When LiF (Fm-3m) (at 7.5 GPa) is calculated with WC, the V/N is 7.6 Å³/atom. Measurements on LiF (Fm-3m) at ambient pressure find a volume of 8.17 Å³/atom (diffraction).

We ran DFT-r2SCAN on h-ScN (P63/mmc) and found that its V/N is 13.4 Å³/atom. In the lab, ScN (Fm-3m) shows a volume of 10.94 Å³/atom (diffraction).

We ran DFT-PBE on trigonal Mo3RuNi2Si3 (P3m1, no. 156) (+1% biaxial strain in the (0001) plane, other dimensions held) and found that its average distance from each atom to its closest neighbor is 2.421 Å, its shortest Ru nearest-neighbour distance is 2.449 Å and its d_max from Ru to its first coordination shell is 2.571 Å.

We ran HSE06@PBE on HfS2 (P63mc) and found that its calculated electronic band gap is 1.87 eV. Experimentally, HfS2 (phase not stated) has a band gap of 1.96 eV (single crystal, 298 K, indirect, E perpendicular to c, optical transmission).

We ran PBE0@PBE on monoclinic Ge3Si7 (Cm, no. 8) (+1% biaxial strain in the (100) plane) and found that its calculated min. direct gap is 2.065 eV.

We ran DFT-PBEsol on Lu2InGaO6 (P-3m1) and found that its calculated min. direct gap is 1.218 eV.

When orthorhombic WTi3O8 (C222, no. 21) (+1.5% biaxial strain in the (010) plane) is calculated with PW91, the largest on-site spin moment is 0.322 Bohr magnetons.

We ran DFT-PBEsol on AlGaO3 (R-3) (-1.5% biaxial strain in the (0001) plane) and found that its calculated electronic band gap is 4.27 eV. In the lab, AlGaO3 (alloy, R-3c) shows a band gap of 6.45 eV (film, XPS energy-loss onset).